| Crystal | Space group | System | Method | Remark | Calculated bandgap [eV] | expt. |
|---|---|---|---|---|---|---|
| W2GaC | R3m | - | HISS | - | 0.00 | - |
| H4SnNCl3 | R3 | at 1.5 GPa | mTASK | - | 2.47 | - |
| Hf3ZrCN3 | P3m1 | - | v2-sregTM | - | 0.00 | - |
| MnBeZn2O4 | I-42m | ε_[110] = -0.8%, uniaxial | r2SCAN meta-GGA | - | 0.69 | - |
| HfAuCu4 | F-43m | at 4 GPa | optB86b-vdW | - | 0.00 | - |
| WV2TaC4 | R3m | - | HSE06 hybrid DFT | - | 0.00 | - |
| Ba2RhPd | R3m | ε_[1-100] = +1.5%, uniaxial | HISS+SOC | - | 0.00 | - |
| HfTaGaC | P-3m1 | +1% equibiaxial strain in (11-20), other strain components zero | HSE06 hybrid DFT | - | 0.00 | - |
| InGaAlSb3 | Cc | - | GW (G0W0@HSE06) | - | 1.29 | - |
| TiMo3S6Te2 | P3m1 | - | r2SCAN-L | - | 0.00 | - |
| MgSc2CAs | P4/mmm | fixed MgSc2CSb cell | HSE06 hybrid DFT | - | 0.00 | - |
| YAgTe2 | P-421m | - | r2SCAN+D3(BJ) | - | 1.09 | - |
| Zn2SnO4 | I-42m | - | DFT-LDA | - | 1.06 | - |
| beta-CuAlO2 | - | - | DFT (PBEsol) | - | 0.63 | - |
| SrCdC2N4 | R-3m | (2+2) SL | HSE06 hybrid DFT | - | 3.74 | - |
| Rb2N3I | P4/mbm | - | TPSSh | - | 4.98 | - |
| Li3LaAs2 | P-3m1 | fixed Li3LaSb2 cell | DFT (PBEsol) | - | 0.66 | - |
| LuPt | Cmcm | fixed YPt cell | rev-vdW-DF2 | - | 0.00 | - |
| rocksalt CdS | Fm-3m | ε_[110] = +0.5%, uniaxial | sX-LDA | - | 0.95 | unstrained CdS (P63mc): band gap 2.42 eV (bulk) |
| zircon-type ScVO4 | I41/amd | P = 6 GPa | HSE06 hybrid DFT | - | 4.21 | ScVO4 (I41/amd) at ambient pressure: optical gap 3.49 eV (77 K, lowest band of the luminescence excitation spectrum) |
| PtAg5 | P-6m2 | - | LDA+SOC | - | 0.00 | - |
| Sr2PdPtPb6 | Amm2 | fixed Sr2PdPtSn6 cell | HSE06 hybrid DFT | - | 0.00 | - |
| W3TiC4 | P-6m2 | - | HSE06 hybrid DFT | - | 0.00 | - |
| Ga4GeBi2Se | I-42m | - | DFT-LDA | - | 0.00 | - |
| TiAg | Pmma | -1.2% (010) biaxial strain | PBEsol+DMFT | - | 0.00 | - |
| InAl4N2As3 | R3m | - | HSEsol | - | 0.00 | - |
| cubic CaF2 | - | ε_[111] = -1.5%, uniaxial | evGW0@r2SCAN | - | 11.28 | unstrained CaF2 (Fm-3m): band gap 12.1 eV |
| CdIn2PbO6 | R-3 | - | DFT (PBEsol) | - | 0.00 | - |
| AlB2-type ScB2 | - | +1.6% equibiaxial strain in (0001), other strain components zero | HSE12s | - | 0.00 | unstrained ScB2 (P6/mmm): band gap 0 eV (a metal, no gap) |
| ZrCu2 | Cmcm | - | HSE06 hybrid DFT | - | 0.00 | - |
| Pb2Ge2SeSTe2 | Pm | - | BLYP | doubtful: the cells may differ in a second way, such as a distortion that only some of them made, so their differences needn't come from the stated change | 1.34 | - |
| HfTi2 | P6/mmm | - | LDA (VWN) | - | 0.00 | - |